When ZrSiO4 (I41/amd) is measured, the highest zone-centre phonon is 1008 cm⁻¹ (zircon, tetragonal, Raman spectroscopy).
Task: estimate the r2SCAN+D3(BJ) result for ZrSiO4 (No. 141) (remark: without LO-TO splitting).
Answer: maximum zone-center phonon frequency (no LO-TO splitting) 1020 cm⁻¹